According to PBE, TiBiAl2O6 (R32, no. 155) has a density of states within about 0.2 eV of the Fermi level of 0.330 states/eV per atom, a spin polarisation near the Fermi level of 99.92 % and a largest spin moment on one atom of 0.738 μB.

According to SevenNet-l3i5 (machine-learned potential), Cu2YGaS4 (I-4, no. 82) has a formation energy of -0.87 eV/atom.

At the mBJ level, GaAlNP (R3m, no. 160) (pressurized to 8 GPa) shows a calculated band gap of 0.00 eV.

According to PBE+D3(BJ), antimony telluride (R-3m, no. 166) ((0001) plane strained biaxially by +1%, remaining dimensions unchanged) has a lowest optical phonon at the zone centre (negative if imaginary) of 50.44 cm⁻¹.

According to PET-OMAD-S (machine-learned potential), AuScSTe (R3m, no. 160) has an elastic constant C11 of 63.39 GPa, an elastic constant C12 of 71.50 GPa, an elastic constant C13 of 24.46 GPa, an elastic constant C33 of 53.57 GPa and an elastic constant C44 of -7.23 GPa.

At the MACE-MPA-0 (machine-learned potential) level, rock-salt tin antimonide (Fm-3m, no. 225) (remark: without LO-TO splitting) shows a highest zone-center phonon frequency of 55 cm-1.

According to PBEsol, 4H-Ag (P63/mmc) (started as P63/mmc) has a volume of 16.7 Å³/atom. In the lab, it shows a volume of 18.04 Å³/atom (diffraction).

At the HSE06@PBE level, a 2D form of In2PBr (+1.2% in-plane biaxial strain) (remark: doubtful: the k-points may have missed a band edge, or a crossing of bands) shows an ionization energy of 5.84 eV.

At the rigid-ion Morse (force field) level, brookite TiO2 (Pbca) (+1.5% biaxial strain in the (100) plane) shows an energy relative to the unstrained cell of 5.415 meV/atom and a mean in-plane stress, positive in tension of 5.185 GPa.

According to r2SCAN, In2ClI (P4/mmm, no. 123) (remark: without LO-TO splitting) has a highest zone-center phonon frequency of 76 cm-1.

At the MACE-MPA-0 (machine-learned potential) level, KLaTe2 (R-3m, no. 166) (under uniaxial strain of +3% in the [1-100] direction) shows a volume of 40.6 Å³/atom. Experimentally, unstrained KLaTe2 (R-3m) has a volume of 38.36 Å³/atom (diffraction).

At the PBE level, a sheet of PdNb2S6 (+2% biaxial strain in its plane) shows a density of states within about 0.2 eV of the Fermi level of 0.147 states/eV per atom.

At the PBEsol level, MgZnGe2O6 (C2/c) shows a formation energy of -1.95 eV/atom.

According to HSE06, half-Heusler TiCoAs has a calculated smallest direct gap of 2.796 eV.

According to PET-OMat-S (machine-learned potential), IrCo (R-3m, no. 166) (-0.8% equibiaxial strain in (0001)) has an energy relative to the unstrained cell of 2.704 meV/atom and a mean in-plane stress, positive in tension of -4.238 GPa.

According to PBEsol, Ga3AlN4 (Pm, no. 6) (-1.5% equibiaxial strain in (001)) has a calculated smallest direct gap of 2.489 eV. In the lab, Ga3AlN4 (alloy, P63mc) shows a band gap of 3.95 eV (film, 106 nm, 300 K, spectroscopic ellipsometry).